Relaxed structures from a DFT study of Al on Sr's site in SrBi2Ta2O9 (Cmc21)

They can include metastable forms and reference structures, such as a clean host or a free molecule. Learned potentials proposed many of the starting structures, and made any amorphous part.

A periodic cell (AlBi16O72Sr7Ta16, net moment 1 μB), relaxed in HSE06 with forces of up to 0.10 eV/Å left:
112
Lattice="0 0 -11.1166 0 11.1055 -5.5583 12.5713 -2.7764 0" pbc="T T T"
O 1.587 8.428 -15.462
O 10.349 8.389 -15.478
O 6.265 8.465 -15.116
O 8.706 4.604 -14.163
O 12.568 3.917 -14.11
O 3.894 7.38 -14.146
Ta 10.53 4.156 -14.045
Ta 2.057 6.938 -14.048
Sr 0.031 9.775 -14.001
Bi 5.026 3.972 -13.459
Bi 7.548 6.757 -13.474
Bi 4.995 9.493 -13.497
O 10.501 2.649 -12.798
O 2.063 5.444 -12.768
O 10.478 8.248 -12.737
O 10.911 5.496 -12.644
O 1.665 8.276 -12.643
O 1.411 2.417 -12.462
O 6.278 2.661 -12.315
O 6.318 5.418 -12.328
O 6.253 8.205 -12.335
O 8.756 0.909 -11.475
O 3.83 3.679 -11.462
O 8.655 6.548 -11.358
O 3.935 9.312 -11.373
O 12.56 1.676 -11.337
Ta 10.491 6.911 -11.286
O 12.569 7.18 -11.267
Ta 2.092 9.688 -11.291
Ta 10.564 1.351 -11.195
Ta 2.01 4.116 -11.206
Sr 0.029 6.944 -11.22
Bi 7.555 -1.203 -10.692
Bi 5.003 1.585 -10.669
Bi 7.528 4.367 -10.699
Bi 5.009 7.144 -10.672
O 10.446 2.83 -9.969
O 10.44 8.425 -9.989
O 2.186 0.036 -9.916
O 2.109 5.583 -9.949
O 10.864 5.59 -9.864
O 1.722 8.363 -9.863
O 10.879 0.117 -9.761
O 1.681 2.869 -9.781
O 6.345 0.162 -9.574
O 6.234 2.946 -9.572
O 6.31 5.702 -9.56
O 6.245 8.48 -9.567
O 3.919 1.808 -8.557
O 12.569 3.917 -8.568
Ta 10.523 -1.377 -8.492
O 8.664 -0.95 -8.532
Ta 2.056 1.401 -8.5
O 8.676 4.558 -8.508
Ta 2.077 6.958 -8.462
O 3.92 7.314 -8.539
Sr 0.028 9.649 -8.521
O 12.557 -1.615 -8.433
Sr 0.026 4.156 -8.382
Ta 10.508 4.189 -8.443
Bi 7.582 1.165 -7.938
Bi 5.013 3.96 -7.911
Bi 7.542 6.735 -7.909
Bi 5.055 9.54 -7.918
O 10.248 8.184 -7.284
O 2.082 -0.062 -7.164
O 10.517 2.704 -7.165
O 2.057 5.499 -7.138
O 10.978 5.537 -7.065
O 1.61 8.321 -7.061
O 10.875 -0.069 -7.011
O 1.703 2.717 -7.025
O 6.302 -0.125 -6.79
O 6.265 2.63 -6.793
O 6.314 5.415 -6.767
O 6.27 8.195 -6.774
O 12.533 7.9 -5.958
O 8.652 1.006 -5.777
O 3.941 3.79 -5.77
O 8.666 6.555 -5.771
Sr 0.029 1.374 -5.673
Ta 10.491 1.352 -5.678
O 12.569 1.579 -5.688
Ta 2.095 4.135 -5.688
Sr 0.029 6.875 -5.677
Ta 10.461 6.995 -5.701
O 3.938 9.329 -5.748
Ta 2.145 9.751 -5.705
Bi 7.481 -1.193 -5.203
Bi 5.079 1.6 -5.2
Bi 7.556 4.352 -5.128
Bi 5.048 7.113 -5.139
O 2.14 0.079 -4.407
O 10.478 2.87 -4.427
O 2.09 5.623 -4.395
O 11.002 5.667 -4.357
O 10.877 0.063 -4.196
O 1.708 2.824 -4.205
O 6.288 0.13 -4.026
O 6.281 2.918 -4.018
O 6.328 5.702 -4.001
Ta 10.371 -1.437 -2.959
O 8.606 -0.952 -2.957
Ta 2.209 1.344 -2.963
O 12.566 -1.807 -2.888
O 3.985 1.821 -2.935
Sr 0.028 4.177 -2.893
Bi 7.536 1.214 -2.355
O 2.289 -0.119 -1.686
O 11.149 -0.376 -1.333
O 6.317 -0.134 -1.223
Al 0.009 1.253 -1.097

A periodic cell (AlBi16O72Sr7Ta16, charge +1), relaxed in DD-RSH-CAM:
112
Lattice="0 0 -11.1166 0 11.1055 -5.5583 12.5713 -2.7764 0" pbc="T T T"
O 1.654 8.333 -15.438
O 10.436 8.311 -15.444
O 6.212 8.511 -15.105
Ta 10.491 4.227 -14.062
O 8.664 4.556 -14.144
Ta 2.057 7.003 -14.061
O 3.887 7.328 -14.124
O 12.559 3.93 -14.032
Sr 12.559 6.947 -14.016
Bi 5.056 3.96 -13.48
Bi 7.535 6.745 -13.401
Bi 5.026 9.51 -13.407
O 10.445 2.681 -12.734
O 2.093 5.457 -12.737
O 10.863 5.518 -12.656
O 1.683 8.295 -12.656
O 10.451 8.32 -12.719
O 1.373 2.645 -12.531
O 6.21 2.601 -12.36
O 6.345 5.374 -12.339
O 6.24 8.169 -12.32
O 3.873 3.713 -11.352
O 8.66 6.575 -11.367
O 3.888 9.351 -11.363
Al 12.554 -0.183 -11.274
O 8.665 0.937 -11.339
Ta 10.399 1.485 -11.262
O 12.555 1.651 -11.333
Ta 2.14 4.259 -11.266
O 12.557 7.184 -11.33
Sr 12.559 4.216 -11.241
Ta 10.481 6.956 -11.24
Ta 2.067 9.734 -11.24
Bi 5.019 1.589 -10.657
Bi 7.523 -1.186 -10.635
Bi 7.508 4.394 -10.641
Bi 5.032 7.18 -10.611
O 11.166 -0.059 -10.046
O 1.371 2.718 -10.046
O 2.098 -0.018 -9.883
O 10.443 2.762 -9.908
O 2.103 5.536 -9.912
O 10.866 5.581 -9.896
O 1.681 8.36 -9.897
O 10.454 8.376 -9.927
O 6.201 2.971 -9.57
O 6.331 5.751 -9.555
O 6.215 8.549 -9.554
O 6.33 0.185 -9.547
O 8.762 -0.868 -8.698
O 3.774 1.913 -8.707
O 12.565 3.932 -8.614
O 8.67 4.56 -8.562
O 3.876 7.329 -8.579
Ta 10.559 -1.385 -8.495
Ta 1.984 1.394 -8.498
Sr 12.56 6.952 -8.455
O 12.554 -1.674 -8.42
Sr 12.555 1.462 -8.406
Ta 10.494 4.221 -8.426
Ta 2.044 6.993 -8.425
Bi 7.535 1.184 -7.866
Bi 4.998 3.97 -7.881
Bi 7.546 6.738 -7.832
Bi 4.977 9.506 -7.809
O 2.092 -0.008 -7.161
O 10.529 2.757 -7.153
O 2.028 5.529 -7.154
O 10.457 8.226 -7.201
O 10.882 0.005 -7.143
O 1.657 2.781 -7.143
O 10.915 5.511 -7.105
O 1.638 8.286 -7.103
O 6.368 -0.203 -6.773
O 6.136 2.547 -6.802
O 6.347 5.356 -6.781
O 6.203 8.138 -6.764
O 8.667 1.03 -5.813
O 12.56 1.614 -5.751
O 3.874 3.775 -5.805
O 8.702 6.502 -5.818
O 3.842 9.303 -5.816
Sr 12.556 -1.383 -5.695
Ta 10.492 1.372 -5.684
Ta 2.046 4.148 -5.683
Sr 12.558 4.149 -5.672
Ta 10.536 6.99 -5.683
O 12.555 7.112 -5.741
Ta 2.01 9.768 -5.682
Bi 7.521 -1.175 -5.08
Bi 4.997 1.629 -5.104
Bi 7.555 4.413 -5.103
Bi 5.016 7.152 -5.08
O 2.085 0.05 -4.37
O 10.522 2.813 -4.37
O 2.031 5.589 -4.371
O 10.879 0.044 -4.308
O 1.658 2.82 -4.307
O 10.895 5.557 -4.322
O 6.342 0.222 -4.017
O 6.197 2.966 -4.009
O 6.34 5.733 -4.006
O 12.553 -1.676 -3.113
Sr 12.554 1.462 -2.986
Ta 10.549 -1.398 -2.881
O 8.749 -0.917 -2.943
Ta 1.991 1.38 -2.88
O 3.786 1.87 -2.939
Bi 7.496 1.173 -2.361
O 2.077 -0.102 -1.644
O 11.16 -0.131 -1.414
O 6.321 -0.177 -1.234
